DFT results

When In in I4/mmm, No. 139 is calculated with PBE+D3, the V/N is 27 Å3/atom. In the lab, it shows a volume of 25.49 Å³/atom (diffraction).

We ran vdW-DF2 on TiSeS in P3m1, No. 156 and found that its V/N is 24 Å3/atom.